We ran r²SCAN+rVV10 on SrLu2O4 (space group Pnma) and found that its E_form is -3.70 eV/atom.

As measured, CdCO3 (R-3c) has a density of 5.024 g/cm³ (otavite, X-ray cell). We ran r2SCAN on otavite (CdCO3) (space group R-3c) and found that its calculated density is 4.98 g/cm^3, its ΔE vs. competing phases is -186 meV per atom and its cohesive energy Ec is 4.95 eV/atom.

We ran r²SCAN+rVV10 on a KBaAs(111) slab (space group F-43m) (remark: may be polar) and found that its E_surf is 0.41 J/m^2.

When NaAcS2 (space group I4_1/amd) is calculated with PBEsol, the magnetization M is 0.00 μB per atom.

When Sr2ScAlO5 (space group Ima2) is calculated with r²SCAN+rVV10, the magnetization M is 0.00 μB per atom.

When Y4Ni3Si4 (space group P-6m2) is calculated with r2SCAN, the cell volume per atom is 19.1 Å3/atom.

When TiFeOsSi (space group F-43m) is calculated with r2SCAN, the magnetization M is 0.00 μB per atom.

We ran LDA on Cs2Pd4In3 (space group P-3m1) and found that its calculated density is 6.82 g/cm^3 and its DOS(EF) is 0.49 per eV per atom.

When BaLaNi2N2 (space group Pmc2_1) is calculated with r2SCAN, the E_form is -0.72 eV/atom.

When Rb2BiCl4F (space group Cmcm) is calculated with r²SCAN+rVV10, the calculated density is 3.61 g/cm^3, the ΔE vs. competing phases is 41 meV per atom and the cohesive energy Ec is 3.31 eV/atom.

When AcNiGe2 (space group I4_1/amd) is calculated with r2SCAN, the magnetization M is 0.00 μB per atom.

We ran r2SCAN on AgCuZnI4 (space group I-4) and found that its calculated Eg is 2.09 eV.

As measured, KBiSe2 (alloy, Fm-3m) has a band gap of 0.84 eV (diffuse reflectance). We ran HSE06 on α-NaFeO2-type KBiSe2 and found that its calculated minimum direct energy gap is 2.11 eV.

We ran r2SCAN on Ti3Rh9Pt6H2 (space group C2) and found that its E_form is -0.48 eV/atom.

We ran our DFT code (r²SCAN) on TiN/1.9 nm HfO2/0.7 nm SiO2 (O plane: 3 N, contact plane: 2 Al + 2 Ga, 2nd plane: 1 O) and found that its threshold voltage Vth is -0.586 V, its channel charge per unit area is 21.0 10¹²/cm² and its WF_eff is 3.62 eV.

We ran VASP (PBEsol with hybrid band edges) on zinc-doped GaSb with a dopant concentration of 10^19.95 cm⁻³, annealed at 400 °C after growth at 700 °C, an anion share of 0.7 and a hydrogen partial pressure of 10^−1 bar and found that its common logarithm of the number of holes per cubic centimeter is 19.95, its log10 of the compensating charge density in e/cm³ is 16.93 and its chemical-potential supersaturation is -0.264 eV.